Computed values

Calculations on the indium aluminum phosphide InAlP$_{2}$ (space group P$\bar{4}$m2, #115) with PBE yield an atomic volume of 23.4 Å^3/atom.
Calculations on TaB (tantalum monoboride) (space group Cmcm, #63) with PBEsol yield an atomic volume of 11.1 Å^3/atom. Experimentally, TaB (Cmcm) has a volume of 11.21 Å³/atom (diffraction).
Calculations on K$_{2}$PdBr$_{4}$ (potassium tetrabromopalladate(II)) (space group P4/mmm, #123) (+1% uniaxial strain along [001]) with LDA yield an atomic volume of 30.4 Å^3/atom. Experiment gives unstrained K2PdBr4 (P4/mmm) a volume of 33.79 Å³/atom (diffraction).
Calculations on the hafnium platinum silicide HfPtSi (space group F$\bar{4}$3m, #216) with RPBE yield an atomic volume of 19.3 Å^3/atom. Experiment gives HfPtSi (Pnma) a volume of 15.91 Å³/atom (diffraction).